DFT results

Experimentally, Ca3Ga3TaSi2O14 (P321) has a C33 of 218.3 GPa (4.2 K, ultrasonic pulse-echo), a C44 of 41.5 GPa (impedance and pulse-echo) and a C66 of 40.6 GPa (impedance and pulse-echo). With HSEsol, we obtain for Ca3Ga3TaSi2O14 (P321) an elastic constant C33 of 238 GPa, an elastic constant C44 of 28.4 GPa and an elastic constant C66 of 41.5 GPa. In experiments on ZnAl2O4 (Fd-3m), the C44 is 139 GPa (spinel, single crystal, 298 K, Brillouin scattering). Calculations on ZnAl2O4 spinel (Fd-3m) with PBE0 yield an elastic constant C33 of 305 GPa, an elastic constant C44 of 151 GPa and an elastic constant C66 of 151 GPa. In the lab, FeNi3 (Pm-3m) shows a C44 of 124 GPa (298 K). With LAK, we obtain for awaruite (FeNi3) an elastic constant C33 of 259 GPa, an elastic constant C44 of 133 GPa and an elastic constant C66 of 133 GPa. With r2SCANh, we obtain for Cr2GaC (P63/mmc) an elastic constant C33 of 260 GPa, an elastic constant C44 of 97.0 GPa and an elastic constant C66 of 94.4 GPa. Calculations on delta3-MoN with PBE+D3 yield an elastic constant C33 of 772 GPa, an elastic constant C44 of 281 GPa and an elastic constant C66 of 183 GPa. When Ag (Fm-3m) is measured, the C44 is 46.1 GPa (fcc, 298 K). With DFT-PBE, we obtain for fcc Ag an elastic constant C33 of 111 GPa, an elastic constant C44 of 41.3 GPa and an elastic constant C66 of 41.3 GPa. Experiment gives Mg2Pb (Fm-3m) a C44 of 30.9 GPa. With HSE06+D3, we obtain for Mg2Pb (Fm-3m) an elastic constant C33 of 87.7 GPa, an elastic constant C44 of 39.7 GPa and an elastic constant C66 of 39.7 GPa. When TlCl (Pm-3m) is measured, the C44 is 7.69 GPa (cubic, single crystal, 298 K). With DFT-PBE, we obtain for TlCl (Pm-3m) an elastic constant C33 of 40.0 GPa, an elastic constant C44 of 5.3 GPa and an elastic constant C66 of 5.3 GPa. In the lab, GeMg2 (Fm-3m) shows a C44 of 47 GPa (single crystal, 298 K, adiabatic). With revTPSS, we obtain for antifluorite GeMg2 (Fm-3m) an elastic constant C33 of 114 GPa, an elastic constant C44 of 44.4 GPa and an elastic constant C66 of 44.4 GPa. When Er (P63/mmc) is measured, the C33 is 84.45 GPa (hcp, 300 K) and the C44 is 27.53 GPa (hcp, 300 K). With revPBE, we obtain for hcp Er an elastic constant C33 of 84.6 GPa, an elastic constant C44 of 27.8 GPa and an elastic constant C66 of 28.0 GPa. Experiment gives PbTe (Fm-3m) a C44 of 13.43 GPa (single crystal, 303.2 K). With LAK, we obtain for rock-salt PbTe an elastic constant C33 of 90.3 GPa, an elastic constant C44 of 14.9 GPa and an elastic constant C66 of 14.9 GPa. Measurements on ZrSiO4 (I41/amd) find a C33 of 490 GPa (zircon, single crystal, nonmetamict), a C44 of 113.1 GPa (single crystal, 295 K, adiabatic) and a C66 of 48.5 GPa (zircon). With r2SCAN+D3, we obtain for ZrSiO4 (I41/amd) an elastic constant C33 of 484 GPa, an elastic constant C44 of 111 GPa and an elastic constant C66 of 48.7 GPa. When IK (Fm-3m) is measured, the C44 is 3.69 GPa (fcc, single crystal, 300 K, adiabatic, ultrasonic). With revPBE, we obtain for IK (Fm-3m) an elastic constant C33 of 17.2 GPa, an elastic constant C44 of 3.8 GPa and an elastic constant C66 of 3.8 GPa. With rVV10, we obtain for B3HLiNaO8Si (P2_1/c) an elastic constant C33 of 130 GPa, an elastic constant C44 of 34.2 GPa and an elastic constant C66 of 29.8 GPa. In the lab, BrNa (Fm-3m) shows a C44 of 9.7 GPa (rock-salt, single crystal, 293 K). With HSEsol, we obtain for rock-salt BrNa an elastic constant C33 of 46.4 GPa, an elastic constant C44 of 10.1 GPa and an elastic constant C66 of 10.1 GPa. Calculations on FeNbSb (F-43m) with revPBE yield an elastic constant C33 of 300 GPa, an elastic constant C44 of 63.9 GPa and an elastic constant C66 of 63.9 GPa. Experiment gives Ga5Gd3O12 (Ia-3d) a C44 of 90.3 GPa (garnet, single crystal, 293 K, sample labelled [110]). With PBE0, we obtain for gadolinium gallium garnet (Ga5Gd3O12) an elastic constant C33 of 284 GPa, an elastic constant C44 of 90.9 GPa and an elastic constant C66 of 90.9 GPa. Calculations on V2GeC (P63/mmc) with rev-vdW-DF2 yield an elastic constant C33 of 286 GPa, an elastic constant C44 of 152 GPa and an elastic constant C66 of 84.3 GPa. Calculations on orthorhombic CuFe2S3 with HSE06+D3 (remark: D3 may have made this false) yield an elastic constant C33 of 106 GPa, an elastic constant C44 of 22.0 GPa and an elastic constant C66 of 17.4 GPa. With optB88-vdW, we obtain for hexagonal HoMnO3 (P6_3cm) an elastic constant C33 of 328 GPa, an elastic constant C44 of 93.9 GPa and an elastic constant C66 of 56.2 GPa. With vdW-DF3-opt2, we obtain for hexagonal La2O3 (P-3m1) an elastic constant C33 of 131 GPa, an elastic constant C44 of 64.9 GPa and an elastic constant C66 of 41.9 GPa. In the lab, FK (Fm-3m) shows a C44 of 12.5 GPa (rocksalt). With AM05, we obtain for FK (Fm-3m) an elastic constant C33 of 58.3 GPa, an elastic constant C44 of 14.2 GPa and an elastic constant C66 of 14.2 GPa. As measured, EuO (Fm-3m) has a C44 of 54 GPa (ultrasonic velocity). With AM05, we obtain for rock-salt EuO an elastic constant C33 of 229 GPa, an elastic constant C44 of 58.9 GPa and an elastic constant C66 of 58.9 GPa. Measurements on Cu3Au (Pm-3m) find a C44 of 66.3 GPa (fcc, single crystal, ordered). Calculations on L12 Cu3Au (Pm-3m) with LAK yield an elastic constant C33 of 165 GPa, an elastic constant C44 of 64.1 GPa and an elastic constant C66 of 64.1 GPa. In experiments on O4TbV (I41/amd), the C66 is 13.1 GPa. With HSE06+D3, we obtain for zircon-type O4TbV an elastic constant C33 of 343 GPa, an elastic constant C44 of 50.5 GPa and an elastic constant C66 of 16.1 GPa. With revPBE+D3, we obtain for NaNO2 (Imm2) an elastic constant C33 of 62.7 GPa, an elastic constant C44 of 13.4 GPa and an elastic constant C66 of 8.6 GPa. Calculations on L12 Ni3Si with optB86b-vdW yield an elastic constant C33 of 322 GPa, an elastic constant C44 of 135 GPa and an elastic constant C66 of 135 GPa. With vdW-DF3-opt2, we obtain for cubic BaSnO3 (Pm-3m) an elastic constant C33 of 276 GPa, an elastic constant C44 of 95.6 GPa and an elastic constant C66 of 95.6 GPa. With DFT (r2SCAN), we obtain for Sr2Co2O5 (Ima2) an elastic constant C33 of 191 GPa, an elastic constant C44 of 49.6 GPa and an elastic constant C66 of 56.4 GPa. As measured, CsI (Pm-3m) has a C44 of 8.25 GPa (single crystal, 4.2 K). With PBE0, we obtain for CsCl-type CsI (Pm-3m) an elastic constant C33 of 21.9 GPa, an elastic constant C44 of 4.6 GPa and an elastic constant C66 of 4.6 GPa. When Al2O3 (R-3c) is measured, the C33 is 498.1 GPa (single crystal, 300 K), the C44 is 146 GPa (sapphire, 293 K) and the C66 is 168 GPa (corundum, single crystal, adiabatic). Calculations on corundum (Al2O3) with revTPSS yield an elastic constant C33 of 468 GPa, an elastic constant C44 of 142 GPa and an elastic constant C66 of 157 GPa. Calculations on thenardite-type Cd2O4Si with DFT (r2SCAN) yield an elastic constant C33 of 288 GPa, an elastic constant C44 of 24.4 GPa and an elastic constant C66 of 42.4 GPa.